## thortveitite-type scandium pyrosilicate, +2% biaxial strain in the (001) plane
rigid-ion Morse (force field) results
cell volume per atom: 11.9 Å³ per atom
experiment: unstrained Sc2Si2O7 (C2/m): volume 11.47 Å³/atom (diffraction)

## Zr₃TiO₈ (P4/mmm)
SevenNet-l3i5 (machine-learned potential) results
cell volume per atom: 10.9 Å³ per atom